First-principles data

ordered Al2CSe0.5S0.5 (I-4), point defect C(S); r2SCAN with HSE06 band edges; unpaired electrons (charge 0): 0.00; unpaired electrons (charge -1): 1; unpaired electrons (charge -2): 0.00
hexagonal La2O3, point defect C(La); r²SCAN (remark: a lower state of C_La(+2) may be missing; C_La can rearrange into a lower defect); transition level above valence band (+2/+1): -0.04 eV
Ca3Al2O6 (I4/mmm), O vacancy, site 8g at 0 0.5 0.08; DD-RSH-CAM; transition level above valence band (-1/-2): 5.38 eV; transition level below conduction band (-1/-2): 0.50 eV
alpha-quartz SiO2 (P3221), C on O's site next to interstitial K; PBE0 (remark: C_O–K_i(+2) may not be converged); transition level above valence band (+2/+1): 2.06 eV
CuI (P-3m1); r2SCAN+rVV10; volume: 26.2 Å³ per atom; vs lab value: CuI (F-43m): volume 27.74 Å³/atom (diffraction)
Sr6YFe(BO3)6 (R-3), (11-20) surface, SrO termination above Sr, from the bulk band edges; HSE; electron affinity: 1.10 eV
RbVO3 (Pbcm), (120) surface, 2 O termination above O, from the bulk band edges; r²SCAN; electron affinity: 4.05 eV
ordered VSe0.5S1.5 (C2/m); r2SCAN+rVV10; nearest neighbours (V–S): 2.30 Å; nearest neighbours (V–Se): 2.49 Å
ordered Mg0.5Cd0.5SiP2 (I-4), (001) surface, half a plane of P termination above CdSi, from the bulk band edges; HSE; electron affinity: 4.14 eV
CaMg3GeN4 (Cm), point defect V(Ge); HSE; transition level above valence band (+2/0): 0.99 eV; transition level below conduction band (+2/0): 1.33 eV; transition level above valence band (-3/-4): 2.12 eV; transition level below conduction band (-3/-4): 0.20 eV
SmMgPd (P-62m), (11-20) surface, 2 Mg termination above 3 Pd; r²SCAN; work function: 3.36 eV
Sr2MnMoO6 (I4/m), (100) surface, half a plane of O termination above half a plane of O and Sr2MnMoO2; r2SCAN+U; surface energy: 0.89 J/m²
Sr3La4O9 (Cc), (201) surface, SrO termination above Sr, from the bulk band edges; r²SCAN; ionization energy: 3.33 eV
monoclinic HfO2 (P21/c), N on O's site next to S on O's site; r²SCAN (remark: N_O–S_O(+7) has rearranged away from the named sites; N_O–S_O(+7) may not be converged; N_O–S_O(+5) may not be converged; a level of N_O–S_O may be missing); transition level above valence band (+7/+5): 0.19 eV
PdSeO3 (P2_1/m), point defect N(O), site 2e at 0.29 0.25 0.94; r2SCAN+rVV10 with HSE06 band edges; zero phonon line (hole capture at charge -1): 1.46 eV; relaxation energy (hole capture at charge -1): 0.36 eV; mean phonon energy (hole capture at charge -1): 42 meV; lower bound on the Huang Rhys factor (hole capture at charge -1): 8.6; classical barrier to nonradiative capture (hole capture at charge -1): 0.83 eV; emission peak if radiative (hole capture at charge -1): 1.10 eV
alpha-SnS (Pnma); r2SCAN+rVV10; energy above hull: 0.0 meV/atom; cohesive energy: 3.79 eV/atom; density: 5.10 g/cm³; formation energy with spin-orbit coupling: -0.512 eV/atom; vs lab value: cohesive energy 682 kJ/mol (heats of formation), density 5.08 g/cm³ (288 to 298 K), formation enthalpy -100 kJ/mol (298 K)
β-TeO2 (Pbca), point defect Te(i), in the growth that favours it most; r2SCAN+rVV10 with HSE06 band edges (remark: further charges may be stable); formation energy with Fermi level in mid gap: 3.04 eV
MgNi2Sn (Fm-3m), Rh in dilute solid solution; r²SCAN (remark: it replaces Ni; with a chemical potential of -0.03 eV for the replaced atom); heat of solution from its element: -0.75 eV
pyrite-type ZnO2, (210) surface, half a plane of O termination above half a plane of Zn, half a plane of O, half a plane of O, half a plane of Zn, half a plane of O and O; r²SCAN; mean surface energy: 1.15 J/m²; filled surface states above valence top: 0.14 eV; empty surface states below conduction bottom: 0.23 eV; mean tensile surface stress averaged over directions: 1.7 N/m
Bi7Ta3O18 (P1), point defect Sn(Bi), site 1a at 0.9 0.7 0.41; r2SCAN with HSE06 band edges; emission width at 300 K (electron capture at charge 0): 0.60 eV
CsSrF3 (Pm-3m), (210) surface, ending in half a plane of CsF over SrF2, from the bulk band edges; r²SCAN; ionization energy: 6.88 eV
K4Ru2OCl10 (I4/mmm), (103) surface, half a plane of KO termination above 2 Cl; r2SCAN+rVV10; tensile surface stress averaged over directions: 0.2 N/m
ordered Mg0.5Zn0.5O (Pmc2_1), point defect V(Mg), in the growth that favours it most; r2SCAN with HSE06 band edges; formation energy with Fermi level at valence band top (charge +2): 3.17 eV; formation energy with Fermi level at valence band top (charge -1): 5.55 eV; formation energy with Fermi level at valence band top (charge -2): 7.82 eV
YBO2Se (Cmc2_1), point defect Se(O), site 4a at 0 0.12 0.52; r2SCAN with HSE06 band edges; zero phonon line (electron capture at charge +1): 2.58 eV; relaxation energy (electron capture at charge +1): 1.06 eV; mean phonon energy (electron capture at charge +1): 37 meV; lower bound on the Huang Rhys factor (electron capture at charge +1): 28.5; classical barrier to nonradiative capture (electron capture at charge +1): 0.54 eV; emission peak if radiative (electron capture at charge +1): 1.51 eV
Th2O(PO4)2 (Cmce), (100) surface, 2 O termination above Th2O5P2; r²SCAN; surface energy: 0.56 J/m²
2H-MoTe2, point defect V(Mo); r2SCAN+rVV10 with HSE06 band edges; zero phonon line (hole capture at charge -1): 0.71 eV; relaxation energy (hole capture at charge -1): 0.09 eV; emission peak if radiative (hole capture at charge -1): 0.63 eV; emission width at 300 K (hole capture at charge -1): 0.16 eV
melilite-type Dy2Be2GeO7, (201) surface, 2 O termination above O, from the bulk band edges; HSE (remark: 4f levels left out); electron affinity: 1.24 eV
Ag2TeSeS2 (Cc), (11-1) surface, ending in 0.5 Ag (out of AgSe) over S, from the bulk band edges; r2SCAN+rVV10; ionization energy: 5.43 eV
ordered Cd0.5Zn0.5O (Pna2_1), (110) surface, CdO termination above CdO, from the bulk band edges; HSE; electron affinity: 4.67 eV
Li2SnSe3 (Cc), point defect Se(i); r2SCAN+rVV10 with HSE06 band edges; zero phonon line (electron capture at charge +1): 1.43 eV; relaxation energy (electron capture at charge +1): 0.78 eV; mean phonon energy (electron capture at charge +1): 18 meV; classical barrier to nonradiative capture (electron capture at charge +1): 0.14 eV; emission peak if radiative (electron capture at charge +1): 0.65 eV; emission width at 300 K (electron capture at charge +1): 0.48 eV
NaBS2O8 (P2/c), F on O's site, site 4g at 0.16 0.15 0.99; r2SCAN with HSE06 band edges; zero phonon line (electron capture at charge 0): 3.57 eV; relaxation energy (electron capture at charge 0): 2.02 eV; mean phonon energy (electron capture at charge 0): 83 meV; lower bound on the Huang Rhys factor (electron capture at charge 0): 24.4; classical barrier to nonradiative capture (electron capture at charge 0): 0.30 eV; emission peak if radiative (electron capture at charge 0): 1.55 eV
chalcopyrite CuInTe2, point defect F(Te); r2SCAN+rVV10 with HSE06 band edges; transition level above valence band (+1/-1): 0.60 eV; transition level below conduction band (+1/-1): 0.42 eV